Computed values

Measurements on LiNO3 (R-3c) find a formation enthalpy of -482.9 kJ/mol (298.15 K, National Bureau of Standards evaluation of thermochemical measurements). When lithium nitrate (#167) is calculated with optB88-vdW, the formation enthalpy is -1.1 eV per atom.

When titanium aluminum carbide 312 (#194) is calculated with r2SCAN+D4, the formation enthalpy is -0.9 eV per atom.

Measurements on PbCl2 (Pnma) find a formation enthalpy of -359.1 kJ/mol (C23, 298 K). When cotunnite (lead chloride) (#62) is calculated with HSE06, the formation enthalpy is -1.2 eV per atom.

When Cs4Ge(P2Se6)2 (Pca21) is calculated with PBE+D3, the formation enthalpy is -0.6 eV per atom.

We ran PBE on Nowotny–Juza lithium zinc phosphide and found that its formation enthalpy is -0.6 eV per atom.

We ran SCAN on hexaindium heptasulfide (#11) and found that its formation enthalpy is -0.7 eV per atom.

Experimentally, Ag2SO4 (Fddd) has a formation enthalpy of -170.5 kcal/mol, or -1.056 eV/atom (298 K). When orthorhombic silver sulfate is calculated with PBEsol, the formation enthalpy is -0.9 eV per atom.

We ran HSEsol on barium magnesium fluoride (#36) and found that its formation enthalpy is -3.9 eV per atom.